DFT results

* B2 MgAu (space group Pm-3m): revPBE volume 18.5 Å³/atom; vs measured: volume = 17.48 Å³/atom (diffraction)
* Ba2SrSi6 (space group P-3m1): PBEsol volume 24.0 Å³/atom
* ordered W$_{0.875}$Mo$_{0.125}$ (space group P-4m2), +1.5% uniaxial strain along [110]: r2SCAN volume 16.2 Å³/atom
* SnSiO4 (space group Cmmm): rev-vdW-DF2 volume 10.3 Å³/atom
* CsCl-type NiAl, -0.8% uniaxial strain along [001]: PBE volume 12.1 Å³/atom; vs measured: unstrained NiAl (Pm-3m): volume = 11.96 Å³/atom (diffraction)
* SnSi$_{2}$ (space group I-4m2): PBE volume 25.2 Å³/atom
* HgF (space group I4/mmm): r2SCAN+D3(BJ) volume 18.0 Å³/atom; vs measured: volume = 18.25 Å³/atom (diffraction)
* W2C (space group P-31m), -1.5% biaxial strain in the (0001) plane: rSCAN volume 12.2 Å³/atom
* ordered Zr$_{0.25}$Ti$_{0.75}$Si$_{2}$ (space group Amm2), +0.8% uniaxial strain along [010]: r2SCAN volume 14.9 Å³/atom
* SnCdO$_{2}$ (space group I4mm): PBE+D3(BJ) volume 18.7 Å³/atom
* ordered In$_{0.25}$Al$_{0.75}$As (space group P2/m), at 7.5 GPa: rev-vdW-DF2 volume 18.6 Å³/atom
* In$_{2}$GaScN$_{4}$ (space group I-4): PBEsol volume 14.1 Å³/atom